Task: estimate the PET-OMAD-S (machine-learned potential) result for B2 PdMg.
Answer: E_f -0.7 eV atom⁻¹

Q: What does rev-vdW-DF2 give for hexagonal AgCu2In (No. 187)?
A: The E_f is 0.2 eV atom⁻¹.

Task: estimate the PBEsol+D3(BJ) result for wurtzite boron phosphide.
Answer: E_f -0.4 eV atom⁻¹
Experimentally, BP (F-43m) has a formation enthalpy of -115.5 kJ/mol (298 K, fluorine combustion calorimetry).

Task: estimate the r2SCAN meta-GGA result for α-ThSi2-type calcium disilicide (remark: doubtful: it includes the strain energy of another functional's geometry).
Answer: E_f -0.4 eV atom⁻¹
Measurements on CaSi2 (R-3m) find a formation enthalpy of -151 kJ/mol.